Simulation summary

ordered Al0.5In0.25Ga0.25N (Pm)
functional: PET-MAD-S 1.6 (machine-learned potential)
volume: 11.8 Å³/atom

InAlO3 (P63/mmc), Si_Al, site fraction 1/6
functional: AM05
remark: doubtful: it includes the strain energy of another functional's geometry
substitution energy: 2.40 eV

ordered GaTe0.5Se0.5 (R3m), nanosheet, 1L nanosheet
functional: HSE06 hybrid DFT
theoretical smallest direct gap: 2.062 eV
measured: GaTe0.5Se0.5 (alloy, monoclinic, C2/m): band gap = 1.8 eV (nanostructure, photoluminescence)

rock-salt lead selenide, (0 0 1) face, thickness t = 9.3 Å
functional: DFT (PBEsol)
electron affinity: 3.79 eV
measured: PbSe (Fm-3m): electron affinity = 4.2 eV

Pt2TiAl6 (C2/m), Pb substituting for Al (4-fold site), 1 in 24
functional: DFT (PBEsol)
density of states within about 0.4 eV of the Fermi level: 0.617 states/eV per atom

Pb2SnS2Te (P3m1), neutral S-on-Sn antisite, 24-atom cell, from the pure elements
functional: MACE-MPA-0 (machine-learned potential)
defect formation energy: 1.90 eV

SrPbTiSnO6 (R3m)
functional: MACE-MPA-0 (machine-learned potential)
remark: doubtful: the cell and its end members may not have kept one structure
energy of mixing from Pb2TiSnO6 and Sr2TiSnO6 in the R3m structure: -1.149 meV/atom

TiS3 (P21/m)
functional: DFT (PBEsol)
remark: doubtful: it includes the strain energy of another functional's geometry
energy of formation: -1.08 eV/atom

rock-salt calcium selenide, (1 1 0) face, thickness t = 4.2 Å
functional: DFT-LDA
remark: doubtful: it includes the strain energy of another functional's geometry
surface energy: 0.82 J/m2

Ti2NbN3 (I4/mmm), (0 0 1) face, thickness t = 12.8 Å
functional: DFT-LDA
density of states within about 0.2 eV of the Fermi level: 0.489 states/eV per atom

W2MoSi6 (Fmmm), (001) surface, 13.7 Å film
functional: DFT (PBEsol)
work function: 4.40 eV

LaPd2As2 (I4/mmm), (1 0 0) face, thickness t = 8.7 Å
functional: DFT (PBE)
work function: 3.92 eV

TiSe2O6 (P21/c), Ta_Ti, site fraction 1/4
functional: r2SCAN meta-GGA
net spin moment of the cell: 1 μB
largest spin moment on one atom: 0.295 μB

Hf5Zr (P-6m2), (11-20) face, thickness t = 9.5 Å
functional: vdW-DF-cx
remark: doubtful
density of states within about 0.2 eV of the Fermi level: 0.756 states/eV per atom

CoNiCu2Al6 (P3m1), Cd substituting for Cu (next to 8 Al and 3 Co), 1 in 6
functional: DFT-LDA
remark: doubtful: it includes the strain energy of another functional's geometry
substitution energy: 1.32 eV

stishovite (silica), (1 1 0) face, thickness t = 14.8 Å
functional: DFT (PBE)
ionization energy: 7.76 eV
measured: SiO2 (amorphous): ionisation energy = 9.4 eV

NaCl-type silver iodide, (1 1 0) face, thickness t = 8.5 Å
functional: DFT (PBEsol)
ionization energy: 5.20 eV

SnGeSiN4 (P21/m), (010) surface, 4.7 Å film
functional: DFT (PBE)
remark: doubtful: it includes the strain energy of another functional's geometry
surface energy: 1.82 J/m2

wurtzite magnesium oxide, (10-10) face, thickness t = 8.6 Å
functional: HSE06 hybrid DFT
theoretical smallest direct gap: 4.471 eV
measured: bulk MgO (rock salt, Fm-3m): band gap = 7.7 eV

Si6C5Ge (Pmm2), Ga_Si (site 2 of 4), doped with 4.17% gallium
functional: r2SCAN meta-GGA
lattice constant a: 3.115 Å
lattice constant b: 9.823 Å
lattice constant c: 4.580 Å
mean distance from the doped site to its 3 nearest neighbours: 1.994 Å
change in volume per atom: 0.409 %

ordered Na0.75Li0.25Br (P-43m)
functional: DFT (PBE)
lattice constant a: 6.437 Å
density: 2.463 g/cm³
mean distance to the nearest neighbour: 2.691 Å
mean distance from Br to its 4 nearest neighbours: 2.792 Å

NaSnP (P63mc), (11-20) face, thickness t = 7.9 Å
functional: PBE0@PBE
theoretical smallest direct gap: 2.209 eV

ordered Sr0.5Ca0.5TiO3 (Fm-3m)
functional: DFT (PBE)
energy of formation: -3.12 eV/atom

ordered Al0.75Ga0.25Te0.5Se0.5 (P3m1)
functional: PET-OMat-S+D3(BJ) (machine-learned potential)
volume: 27.3 Å³/atom